DFT (PBEsol) run on I₆NaSn₂Tl [P4/mmm, tetragonal] finished: crystallographic density Dx = 4.489 g/cm^3, average nearest-neighbor distance ⟨dNN⟩ = 3.287 Å, lattice parameter a = 6.092 Å, length of lattice vector c = 12.22 Å, avg. NN distance at the Sn site (6 neighbors) = 3.052 Å
hybrid DFT (HSE06) run on HgI₂, two-dimensional crystal finished: calculated bandgap = 2.89 eV
DFT (PBEsol) run on C₂HfNb [P4/mmm, tetragonal] finished: density of states within about 0.2 eV of the Fermi energy = 0.297 states/eV per atom, mean Fermi speed = 7.114 10⁵ m/s
BLYP run on cubic Cr₂NiO₄, -2.25% uniaxial deformation along [001] finished: density of states within about 0.4 eV of the Fermi energy = 0.476 states/eV per atom, spin polarization ratio near the Fermi energy = 98.21 %, highest spin magnetic moment among all atomic sites = 2.629 Bohr magnetons [measured: unstrained Cr2NiO4 (Fddd): ordered moment = 1.83 μB (for Ni, 2 K, neutron powder diffraction)]
optB86b-vdW run on Br₄CoNi, two-dimensional crystal finished: work function = 5.90 eV
DFT (PBEsol) run on hexagonal-diamond Ge [P63/mmc], -2.4% biaxial strain in the (0001) plane finished: energy difference ΔE with respect to the unstrained lattice = 15.01 meV atom⁻¹, average in-plane stress (tensile positive) = -4.457 GPa
rev-vdW-DF2 run on BeClMnSb [Cm, monoclinic] finished: crystallographic density Dx = 4.451 g/cm^3, average nearest-neighbor distance ⟨dNN⟩ = 2.295 Å, lattice parameter a = 13.72 Å, unit-cell parameter b = 3.859 Å, length of lattice vector c = 7.376 Å, angle β between the conventional lattice vectors a and c = 122.3 degrees
DFT (r2SCAN) run on NiAs-type CrTe, biaxial ε∥ = -2%, (0001) plane finished: calculated bandgap = 0.00 eV [measured: unstrained CrTe (B8_1 (NiAs type), P63/mmc): band gap = 0 eV (metallic, no gap)]
DFT (PBE) run on AlN₃Y₂ [P3̄m1, trigonal], at a pressure of 3 GPa finished: cell volume per atom = 12.4 Å³ per atom
DFT (PBE) run on wurtzite CdS [P6₃mc, hexagonal], biaxial ε∥ = -0.75%, (0001) plane finished: calculated bandgap = 1.06 eV [measured: unstrained CdS (greenockite, P63mc): band gap = 2.4 eV]
PBE0@PBE run on Ca3WO6 [R-3], at 8 GPa finished: calculated bandgap = 6.04 eV [measured: Ca3WO6 (P21/c) at ambient pressure: band gap = 3.6 eV (powder, diffuse reflectance)]
revPBE run on ordered In₀.₅Al₀.₅N [P3m1, trigonal], biaxial ε∥ = -1%, (0001) plane finished: calculated bandgap = 0.85 eV [measured: In0.5Al0.5N (alloy, wurtzite, P63mc): optical gap = 2.56 eV (film, sputtered on sapphire, degenerate n-type 10^20-10^21 cm-3, Burstein-Moss shifted)]
DFT (PBE) run on BiPb [R3̄m, rhombohedral] finished: density of states within about 0.2 eV of the Fermi energy = 0.562 states/eV per atom, mean Fermi speed = 11.29 10⁵ m/s, energy relative to the C2/m phase = -36.91 meV atom⁻¹
DFT (PBEsol) run on CsCu₄Se₃ [P4/mmm, tetragonal] finished: heat of formation = -0.37 eV per atom
PBE+D3(BJ) run on GaSeTeTl [R3m, rhombohedral], under +3.6% shear between [11̄00] and [0001] finished: energy difference ΔE with respect to the unstrained lattice = 1.878 meV atom⁻¹, shear component of the stress tensor = 0.589 GPa
DFT (r2SCAN) run on NdSmZn₂ [Fm3̄m, cubic] finished: heat of formation = -0.25 eV per atom
PET-OMat-S (machine-learned potential) run on GeNa₂O₄Pt [P3̄m1, trigonal] finished: lowest zone-center optical phonon frequency (negative if imaginary) = -97.68 1/cm
PBE+U run on AgF₄FeLi [Pc, monoclinic] finished: lattice parameter a = 6.162 Å, unit-cell parameter b = 5.583 Å, length of lattice vector c = 5.619 Å, angle β between the conventional lattice vectors a and c = 111.6 degrees
GW (G0W0 from PBE) run on CaF2 [Fm-3m], +1.5% uniaxial strain along [110] finished: calculated min. direct gap = 10.77 eV [measured: unstrained CaF2 (fluorite, Fm-3m): smallest direct gap = 11.7 eV (single crystal, Γ15-Γ1 interband transition, above exciton peak, reflection spectra)]
DFT (PBE) run on LiPt₇ [Fm3̄m, cubic] finished: cell volume per atom = 15.2 Å³ per atom [measured: volume = 14.41 Å³/atom (diffraction)]
DFT (PBE) run on HgMg₅O₆ [C2/m, monoclinic] finished: cell volume per atom = 10.6 Å³ per atom
DFT (r2SCAN) run on S₂SnTa [P6₃/mmc, hexagonal], biaxial ε∥ = -1%, (0001) plane finished: εzz (z normal to the (0001) plane) = 0.274 %
PET-OMat-S+D3(BJ) (machine-learned potential) run on chalcopyrite CuInSe₂ [I4̄2d, tetragonal], biaxial ε∥ = +0.75%, (001) plane (remark: without LO-TO splitting) finished: ω_max(Γ) = 210 1/cm [measured: unstrained CuInSe2 (I-42d): highest zone-centre phonon = 212 cm⁻¹ (unpolarised far-infrared reflectivity)]
SCAN run on rhombohedral BiFeO₃ [R3c, rhombohedral], biaxially strained by -4.5% in the (0001) plane, cell otherwise fixed (remark: not the ground state) finished: net magnetization = 0.91 Bohr magnetons per atom [measured: BiFeO3 (perovskite): saturation moment per atom = 0.01 μB (in a saturating field, 5 K, weak ferromagnetism of canted antiferromagnet, epitaxial film, SQUID magnetometry)]
DFT (PBE) run on Hf3CrN4 [Pm-3m], on the lattice of Hf3TiN4 finished: second-order elastic constant C44 = 130.9 GPa, highest spin magnetic moment among all atomic sites = 2.772 Bohr magnetons, Voigt-Reuss-Hill Poisson ratio ν_VRH = 0.239, isotropic aggregate VP = 6.262 km/s, shear sound speed (polycrystalline) = 3.666 km/s, Debye characteristic temperature from elastic data = 539.5 K
DFT (PBE) run on AsGa₄P₂Sb [Cm, monoclinic], under +0.75% shear between [100] and [010] finished: average nearest-neighbor distance ⟨dNN⟩ = 2.434 Å, d_min(As–first shell) = 2.440 Å, longest As–neighbour distance in the first coordination sphere = 2.512 Å
PBE+D3(BJ) run on Al₆N₅P [P6̄m2, hexagonal] finished: cell volume per atom = 16.4 Å³ per atom
DFT (PBEsol) run on FeMn3Zn4 [P4/mmm] finished: density of states within about 0.2 eV of the Fermi energy = 0.634 states/eV per atom, spin polarization ratio near the Fermi energy = -40.94 %, highest spin magnetic moment among all atomic sites = 2.806 Bohr magnetons
rigid-ion Morse (force field) run on O₂Zr [P4₂/nmc, tetragonal], +2.4% uniaxial deformation along [110] (remark: doubtful) finished: energy difference ΔE with respect to the unstrained lattice = 12.19 meV atom⁻¹, uniaxial stress σ (positive in tension) = 14.66 GPa
PBE+D3 run on CuSe [P6₃/mmc, hexagonal], relaxed from the NiAs structure type (remark: doubtful: it includes the strain energy of another functional's geometry) finished: energy relative to the P63/mmc phase = -31.06 meV atom⁻¹
DFT (r2SCAN) run on PbSi3 [C2/m], on the lattice of SnSi3 finished: average nearest-neighbor distance ⟨dNN⟩ = 2.392 Å, avg. NN distance at the Pb site (4 neighbors) = 2.671 Å
DFT (PBEsol) run on YLuRu6C4 [P6/mmm], +2.25% biaxial strain in the (0001) plane finished: density of states within about 0.4 eV of the Fermi energy = 0.475 states/eV per atom, energy difference ΔE with respect to the unstrained lattice = 17.55 meV atom⁻¹, average in-plane stress (tensile positive) = 10.56 GPa